Simulation summary

compound, symmetry, case, experiment, functional, remark, result
monoclinic CsIn5S8, C2/m, "neutral S vacancy defect (v_S) (site 2 of 4), 28-site supercell", -, DD-RSH-CAM, -, theoretical largest gap near EF 1.920 eV; theoretical energy gap between occupied and unoccupied states 1.920 eV
TaN, I41md, "S substituting for N, 1 in 18", "undoped TaN (ε, hexagonal B35): band gap 0 eV (a metal, no gap)", HSE, "doubtful: the k-points may have missed a band edge, or a crossing of bands", theoretical largest gap near EF 0.729 eV; theoretical energy gap between occupied and unoccupied states 0.000 eV
Pb3SnS4, Amm2, -, -, PBE0, -, theoretical largest gap near EF 1.917 eV; theoretical energy gap between occupied and unoccupied states 1.917 eV
AgCl, P42/mnm, -, AgCl (Fm-3m): band gap 3.2 eV (298 K), AK13, -, theoretical largest gap near EF 3.226 eV; theoretical energy gap between occupied and unoccupied states 3.226 eV
rhombohedral CdHg3Se3Te, R3m, "Zn on the Hg site (Zn_Hg), site fraction 1/12", -, PBEsol0, -, theoretical largest gap near EF 0.828 eV; theoretical energy gap between occupied and unoccupied states 0.828 eV
wurtzite-stannite copper cadmium germanium sulfide, Pmn21, -, band gap 2.05 eV (orthorhombic), PBEsol+D3(BJ), -, theoretical largest gap near EF 0.422 eV; theoretical energy gap between occupied and unoccupied states 0.422 eV
monoclinic NaLa2TlTe4, P2/m, "Cd on the Tl site (Cd_Tl), site fraction 1/4", -, GGA-PBEsol, -, theoretical largest gap near EF 0.692 eV; theoretical energy gap between occupied and unoccupied states 0.000 eV
scheelite-type LuVO4, I41/a, "Sn substituting for V, 1 in 4", undoped LuVO4 (I41/amd): band gap 3.8 eV (single crystal), HSE, -, theoretical largest gap near EF 3.488 eV; theoretical energy gap between occupied and unoccupied states 0.053 eV; net spin magnetization integrated over the cell 1 Bohr magnetons; largest local magnetic moment (spin contribution) 0.272 Bohr magnetons
Ca4N2BrI, R-3m, -, -, r2SCAN+D3(BJ)-ATM, -, theoretical largest gap near EF 2.725 eV; theoretical energy gap between occupied and unoccupied states 2.725 eV
WMoVSe6, -, "neutral Se vacancy defect (Va_Se) (next to 1 V and 2 W) in a sheet, 27-site supercell", -, HSE, -, theoretical largest gap near EF 0.881 eV; theoretical energy gap between occupied and unoccupied states 0.881 eV; net spin magnetization integrated over the cell 3 Bohr magnetons; largest local magnetic moment (spin contribution) 1.688 Bohr magnetons
rhombohedral Sr2TeBr2, R-3m, -, -, ωB97X, -, theoretical largest gap near EF 7.511 eV; theoretical energy gap between occupied and unoccupied states 7.511 eV
triclinic GaPSe3Te, P1, "Al on the Ga site (Al_Ga), site fraction 1/6", -, HSE, -, theoretical largest gap near EF 1.797 eV; theoretical energy gap between occupied and unoccupied states 1.797 eV
tetragonal AgGaSnS4, I-4, -, -, HSE, -, theoretical largest gap near EF 2.640 eV; theoretical energy gap between occupied and unoccupied states 2.640 eV
monoclinic Ag4HgGe2S7, Cc, -, -, GAM, -, theoretical largest gap near EF 1.036 eV; theoretical energy gap between occupied and unoccupied states 1.036 eV
orthorhombic MgCd6Te7, Imm2, -, -, r²SCAN, -, theoretical largest gap near EF 1.367 eV; theoretical energy gap between occupied and unoccupied states 1.367 eV
Sn3PtSSe7, P1, -, -, evGW@r2SCAN, doubtful, theoretical largest gap near EF 0.801 eV; theoretical energy gap between occupied and unoccupied states 0.801 eV
KGeH3, P21/m, "Sn substituting for Ge, 1 in 6", -, GGA-PBEsol, -, theoretical largest gap near EF 2.197 eV; theoretical energy gap between occupied and unoccupied states 2.197 eV
tetragonal gallium sesquisulfide, I41md, "Zn on the Ga site (Zn_Ga), site fraction 1/16", undoped Ga2S3 (Cc): band gap 3.2 eV, TM, -, theoretical largest gap near EF 2.712 eV; theoretical energy gap between occupied and unoccupied states 0.000 eV
monoclinic LiH3NI, P21, "Ni on the Li site (Ni_Li), site fraction 1/12", -, rVV10, doubtful, theoretical largest gap near EF 0.838 eV
monoclinic CdHgSSe, Pm, -, -, evGW0@r2SCAN, "doubtful: the k-mesh, or the interpolation on it, may be too coarse", theoretical largest gap near EF 0.423 eV; theoretical energy gap between occupied and unoccupied states 0.423 eV
Hg3Te2Cl2, I213, "I substituting for Te, 1 in 8", "undoped Hg3Te2Cl2 (I213): band gap 2.63 eV (295 K, absorption edge)", HSE, -, theoretical largest gap near EF 2.281 eV; theoretical energy gap between occupied and unoccupied states 0.000 eV
monoclinic In4Ga2P5As, Cm, "Ge on the P site (Ge_P) (site 2 of 5), site fraction 1/15", -, GGA-PBEsol, -, theoretical largest gap near EF 0.368 eV; theoretical energy gap between occupied and unoccupied states 0.000 eV
orthorhombic Cd3ZnSn2O8, Imm2, "neutral antisite Zn on the Cd sublattice (Zn_Cd) (6-fold site), 28-site supercell", -, GGA-PBEsol, -, theoretical largest gap near EF 0.324 eV; theoretical energy gap between occupied and unoccupied states 0.324 eV
trigonal CdHg3Zn2S6, P3m1, -, -, HSE, -, theoretical largest gap near EF 1.211 eV; theoretical energy gap between occupied and unoccupied states 1.211 eV
tetragonal ordered Mg0.75Cd0.25Te, P-4m2, -, "Mg0.75Cd0.25Te (alloy, F-43m): band gap 2.8 eV (film)", r²SCAN, -, theoretical largest gap near EF 2.448 eV; theoretical energy gap between occupied and unoccupied states 2.448 eV
hexagonal diamond elemental silicon, P63/mmc, "substitutional Ag atom (Ag_Si), site fraction 1/48", "undoped Si (4-layer polytype, P63/mmc): band gap 1.2 eV (optical transmission)", HSEsol, doubtful, theoretical largest gap near EF 0.251 eV; net spin magnetization integrated over the cell 1 Bohr magnetons
Ba2Zr3O8, C2/m, -, -, HSE, -, theoretical largest gap near EF 5.472 eV; theoretical energy gap between occupied and unoccupied states 5.472 eV
rh-indium sesquioxide, -, "Si on the O site (Si_O), site fraction 1/18", "undoped In2O3 (corundum (α), R-3c): optical gap 3.7 eV", EV93, -, theoretical largest gap near EF 0.465 eV; theoretical energy gap between occupied and unoccupied states 0.465 eV
monoclinic SrBi2O4, C2/m, -, -, r²SCAN, -, theoretical largest gap near EF 3.101 eV; theoretical energy gap between occupied and unoccupied states 3.101 eV
monoclinic ordered Hf0.2Zr0.8Se2, C2/m, -, -, HSE06+D3(BJ), -, theoretical largest gap near EF 0.574 eV; theoretical energy gap between occupied and unoccupied states 0.574 eV
rhombohedral Sr2CuO2Cl, R-3m, "S on the O site (S_O), site fraction 1/8", -, HSE, -, theoretical largest gap near EF 4.024 eV; theoretical energy gap between occupied and unoccupied states 4.024 eV
rhombohedral HgCrF6, R-3, "Cd on the Hg site (Cd_Hg), site fraction 1/4", -, HSE, doubtful, theoretical largest gap near EF 2.824 eV